Simulation summary

GW (G0W0 from PBEsol) gives cristobalite-type BPO4 (space group I-4) a calculated Eg^dir of 10.85 eV.
HSE06@PBE predicts that silicon dioxide (space group Pna2_1) (-3% (001) biaxial strain) has a calculated Eg^dir of 7.538 eV. When unstrained SiO2 (P42/mnm) is measured, the optical gap is 8.75 eV (single crystal, 290 K, optical absorption threshold).
DFT (PBEsol) predicts that MgHfTiO5 (space group Amm2) has a calculated Eg^dir of 3.172 eV.
PBEsol+D3(BJ) gives In8Te2Se3S3 (space group Cm) a calculated Eg^dir of 0.352 eV.
PBE0@PBE predicts that Ca4CBr4 (space group I4/mmm) has a calculated Eg^dir of 1.669 eV.
DFT (PBEsol) gives wurtzite CdS (space group P63mc) a calculated Eg^dir of 1.086 eV. In experiments on it, the band gap is 2.5 eV (298 K).
PBEsol+D3 gives Ga2PAs (space group Pmn2_1) (+1% (001) biaxial strain) a calculated Eg^dir of 0.980 eV. Experimentally, GaP0.5As0.5 (alloy, F-43m) has a smallest direct gap of 2.04 eV (polycrystal, 1e+17 carriers per cm³, 300 K, electroreflectance).
GW (G0W0 from PBE) predicts that CsRbI2 (space group P-3m1) has a calculated Eg^dir of 6.084 eV.
mBJ gives Sn2Ge5Si5 (space group P1) (+2.25% shear strain between [010] and [001]) a calculated Eg^dir of 0.548 eV.
HSE06@PBE predicts that KBiHf2O6 (space group Amm2) has a calculated Eg^dir of 5.377 eV.
WC predicts that Pb2HfTiO6 (space group I4mm) has a calculated Eg^dir of 2.668 eV.
r2SCAN meta-GGA predicts that Ba4PtO6 (space group R-3c) has a calculated Eg^dir of 2.261 eV.
HSEsol predicts that K4SbVO6 (space group P3) has a calculated Eg^dir of 2.853 eV.
PBEsol+D3(BJ) predicts that 2H-lead(II) iodide has a calculated Eg^dir of 1.900 eV. Experiment gives PbI2 (P-3m1) a band gap of 2.55 eV (2H, single crystal, 4.5 K, extrapolated from n = 2, 3 exciton lines, E perpendicular to c, exciton series limit).
HSE06@PBE gives Sn3GeSi2N8 (space group Pm) (uniaxial strain ∥ [010]: -1.5%) a calculated Eg^dir of 2.285 eV.
HSE06@PBE gives SnSi5Ge6 (space group C2) (+2% biaxial strain in the (010) plane, other dimensions held) a calculated Eg^dir of 1.083 eV.
HSE06@PBE gives pyrochlore cadmium pyroantimonate a calculated Eg^dir of 1.972 eV.
GW (G0W0 from PBE) gives Sn2S3Se (space group P3m1) (under an applied pressure of 1.5 GPa) a calculated Eg^dir of 1.530 eV.
HSE06@PBE gives KNaMgF4 (space group I4mm) (-1.2% (001) biaxial strain) a calculated Eg^dir of 8.606 eV.
PBE0@PBE predicts that PbCdS2 (space group P3m1) (under an applied pressure of 4 GPa) has a calculated Eg^dir of 3.098 eV.
DFT-LDA gives MgZn3O4 (space group Cc) (-2% biaxial strain in the (001) plane) a calculated Eg^dir of 1.304 eV. As measured, MgZn3O4 (alloy, P63mc) has a band gap of 3.83 eV (film, optical absorption).
r2SCAN meta-GGA gives α-mercuric sulfide a calculated Eg^dir of 1.514 eV. Experimentally, it has a band gap of 2.1 eV (red form).
HSEsol gives magnesium metasilicate (space group R3c) a calculated Eg^dir of 7.013 eV. Experiment gives MgSiO3 (enstatite, Pbca) a band gap of 8.8 eV (300 K, normal-incidence specular reflectance).
HSE06 hybrid DFT predicts that CuGaAsCl (space group I2_12_12_1) (remark: doubtful: the step to a band edge, which was taken from another method's bands, may not hold here) has a calculated Eg^dir of 1.373 eV.